According to r²SCAN+rVV10, PbSnBr4 [P4/nmm] has a calculated band gap of 1.43 eV.
At the PBE0@PBE level, SnGeSi4N8 [Pm] ((001) biaxial strain, ε∥ = -3%, ε⊥ = 0) shows a calculated band gap of 4.94 eV.
At the HSE06 level, Al2AsSb [P-4m2] shows a calculated band gap of 1.39 eV.
According to PBE, beta-Lu2Si2O7 has a calculated band gap of 4.77 eV. Experimentally, it has an optical gap of 7.15 eV (10 K, exciton peak in synchrotron VUV luminescence excitation).
According to HSE06, a sheet of PbSnSe2Te has a calculated band gap of 0.00 eV.
According to PBEsol, Pt3Ni3GeSi5 [Pm] (sheared by +2.4% between the [010] and [001] axes) has a calculated band gap of 0.00 eV.
According to LDA, W3SnSe3Te5 [Pm] has a calculated band gap of 0.00 eV.
At the PBE0@PBE level, a two-dimensional (2D) nanosheet of CdTeMoO6 (uniaxially strained in-plane by +1.5%, normal to a shortest lattice vector) shows a calculated band gap of 5.37 eV.
At the r²SCAN level, YbTe [Fm-3m] shows a calculated band gap of 0.00 eV. Experiment gives it an optical gap of 1.8 eV (optical absorption).
According to HSE06@PBE, CsMgF3 [Pm-3m] (+2.4% biaxial strain in the (001) plane) has a calculated band gap of 8.90 eV.
According to HSEsol, ZnSn3O4 [I4mm] (under uniaxial strain of -1% in the [001] direction) has a calculated band gap of 1.87 eV.
According to LDA, hexagonal InGaO3 [P63/mmc] (biaxially strained by -4.5% in the (11-20) plane) has a calculated band gap of 1.89 eV. In experiments on unstrained InGaO3 (β-Ga2O3 type, C2/m), the band gap is 3.3 eV (approximate).
At the HSEsol level, InGaZnO4 [R3m] (biaxially strained by -0.8% in the (0001) plane) shows a calculated band gap of 2.70 eV. In experiments on unstrained InGaZnO4 (R-3m), the band gap is 3.5 eV (single crystal).
At the LDA level, Ga3PAs2 [I-4m2] shows a calculated band gap of 0.93 eV.
At the HSEsol level, BaSrMnWO6 [F-43m] (remark: doubtful: the step to a band edge, which was taken from another method's bands, may not hold here) shows a calculated band gap of 1.84 eV.
At the PBEsol level, LiMnAu2 [Fm-3m] (at 2 GPa) shows a calculated band gap of 0.00 eV.